{"formula": "Mg2C3", "sg": "C2/m, #12", "case": "+1.2% uniaxial strain along [001]", "experimental value": "Mg2C3 (C2/m): a = 4.831, b = 4.7 Å (synchrotron powder X-ray diffraction, on the paper's own axes); unstrained Mg2C3 (β, monoclinic, C2/m): density 2.58 g/cm³", "xc": "HSE", "a [Å]": 4.762, "b-axis lattice constant [Å]": 4.656, "c [Å]": 5.069, "D_calc [g/cm3]": 2.589, "mean distance to the closest neighbouring atom [Å]": 1.687, "distance from carbon to the closest atom in its first coordination shell [Å]": 1.319}
{"formula": "NiTi", "sg": "P21/m", "case": "+3.6% shear strain between [100] and [010]", "experimental value": "unstrained NiTi (martensite, P21/m): band gap 0 eV (metallic, no gap)", "xc": "HSE", "calculated VBM–CBM gap [eV]": 0.00}
{"formula": "Au2MnGeSe4", "sg": "I-42m, #121", "xc": "PET-OMat-S (machine-learned potential)", "atomic volume [A^3/atom]": 25.8}
{"formula": "CaFe2Al3", "sg": "P4/mmm, #123", "xc": "r²SCAN", "atomic volume [A^3/atom]": 16.3}
{"formula": "ordered Mg0.5Cd0.5S0.5Se0.5", "sg": "R3m, #160", "case": "-2.25% biaxial strain in the (0001) plane", "xc": "GGA-PBEsol", "softest optical mode frequency at q = 0 (negative if unstable) [cm⁻¹]": 49.76, "directionally averaged lattice thermal conductivity κL at 300 K [W m-1 K-1]": 7.168, "κL perpendicular to c at 300 K [W m-1 K-1]": 7.615, "κL,c(300 K) [W m-1 K-1]": 6.271, "Tr(κL)/3 at 300 K with zero isotopic mass variance [W m-1 K-1]": 7.341}
{"formula": "BiNbO4", "sg": "I41/a, #88", "xc": "GGA-PBEsol", "harmonic mean of the directional hole effective masses [m0]": 1.259}
{"formula": "α-Bi2O3", "sg": "P21/c, #14", "case": "+1.6% biaxial strain in the (001) plane, other dimensions held", "experimental value": "unstrained Bi2O3 (α, monoclinic, P21/c): band gap 2.85 eV", "xc": "HSE", "calculated VBM–CBM gap [eV]": 3.41}
{"formula": "TaCr2", "sg": "Fd-3m", "experimental value": "a = 6.979 Å (C15); TaCr2 (phase not stated): density 11.23 g/cm³ (X-ray density)", "xc": "r²SCAN", "D_calc [g/cm3]": 11.61, "mean distance to the closest neighbouring atom [Å]": 2.573, "a [Å]": 6.883, "Ta-site bond length averaged over the 16 nearest neighbours [Å]": 2.885}